DFT results

[DFT-PBE] Ba2OI2 (Ibam, no. 72) (remark: doubtful: it includes the strain energy of another functional's geometry): energy of formation = -2.28 eV per atom
[DFT-PBEsol] CuCrTe2 (P-3m1, no. 164): energy of formation = -0.03 eV per atom
[DFT-PBEsol] TiNiTl (P-62m): energy of formation = -0.09 eV per atom
[DFT-PBE] Lu4CoNi2Ge12 (Pmm2, no. 25): energy of formation = -0.48 eV per atom
[TPSS] HgMnSSe (Cm, no. 8) (remark: doubtful: it includes the strain energy of another functional's geometry): energy of formation = -0.30 eV per atom
[DFT-PBE] CuSe (P42/mmc, no. 131): energy of formation = -0.11 eV per atom [measured: CuSe (P63/mmc): formation enthalpy = -39.6 kJ/mol (at 298 K, by calorimetry)]
[DFT-PBEsol] HgGeO3 (C2/m, no. 12): energy of formation = -1.09 eV per atom
[DFT-PBE] TiSnNbSe6 (Cm) (remark: doubtful: it includes the strain energy of another functional's geometry): energy of formation = -0.71 eV per atom
[MACE-MPA-0 (machine-learned potential)] Bi3Sb3Te4Se2 (P3m1, no. 156) (remark: doubtful: it includes the strain energy of another functional's geometry): energy of formation = -0.18 eV per atom
[DFT-PBE] SiGe2C (P-6m2): energy of formation = 0.22 eV per atom
[DFT-PBE] Lu2ScAlO6 (P-6m2, no. 187): energy of formation = -3.36 eV per atom
[DFT-PBEsol] MgZrAs2 (R-3m, no. 166): energy of formation = -0.81 eV per atom
[DFT (LDA)] TiCo4Al (F-43m, no. 216) (remark: doubtful: it includes the strain energy of another functional's geometry): energy of formation = -0.38 eV per atom
[MACE-MPA-0 (machine-learned potential)] Pt2IrNiSi4 (Pm): energy of formation = -0.64 eV per atom
[PBE+D3] rock-salt GaN (Fm-3m, no. 225): energy of formation = -0.12 eV per atom [measured: GaN (P63mc): formation enthalpy = -160 kJ/mol]
[MACE-MPA-0 (machine-learned potential)] RuNiCoAl2 (I4mm, no. 107): energy of formation = -0.23 eV per atom
[PET-OMAD-S (machine-learned potential)] SnSi4CGe4 (R3m): energy of formation = 0.27 eV per atom
[SevenNet-0 (machine-learned potential)] Hg3Bi2 (Pn-3m, no. 224): energy of formation = 0.21 eV per atom
[DFT (LDA)] AgAlC2O6 (R-3, no. 148): energy of formation = -1.90 eV per atom
[DFT (LDA)] Sn3SiC2 (P3m1, no. 156) (remark: doubtful: it includes the strain energy of another functional's geometry): energy of formation = 0.45 eV per atom
[revTPSS] CaSrZr2O6 (P4/mmm, no. 123) (remark: doubtful: it includes the strain energy of another functional's geometry): energy of formation = -3.23 eV per atom
[DFT (LDA)] ScInN2 (P4/mmm, no. 123): energy of formation = -1.10 eV per atom
[DFT-PBE] CaNi2Ga3 (Cmcm, no. 63): energy of formation = -0.48 eV per atom
[DFT-PBE] Ge2Sb2S5 (Cm, no. 8): energy of formation = -0.20 eV per atom
[SevenNet-0 (machine-learned potential)] GaAl3S6 (Cm, no. 8): energy of formation = -0.93 eV per atom
[PET-OMAD-S (machine-learned potential)] CsGaSeTe (Fmmm, no. 69): energy of formation = -0.80 eV per atom
[DFT (LDA)] Ta4WMo3N8 (C2/m) (remark: doubtful: it includes the strain energy of another functional's geometry): energy of formation = -1.33 eV per atom
[PET-OMat-S (machine-learned potential)] Al4C2Ge (R3m, no. 160): energy of formation = 0.11 eV per atom
[DFT-PBEsol] LaGaO3 (Imma, no. 74): energy of formation = -2.81 eV per atom
[rev-vdW-DF2] WReS4 (P-6m2, no. 187): energy of formation = -0.67 eV per atom
[PBE+D3(BJ)] ReSeTe (P-6m2, no. 187): energy of formation = 0.07 eV per atom
[revTPSS] Cs2TaNbO6 (Fm-3m, no. 225): energy of formation = -2.33 eV per atom